Calculated properties

| formula | space group | theory | cell volume per atom [Å3/atom] | experiment |
|---|---|---|---|---|
| GaMgO4Sc | Imma | r²SCAN | 10.9 | - |
| hafnium digermanide | Fddd | rev-vdW-DF2 | 18.2 | HfGe2 (Cmcm): volume = 18.03 Å³/atom (diffraction) |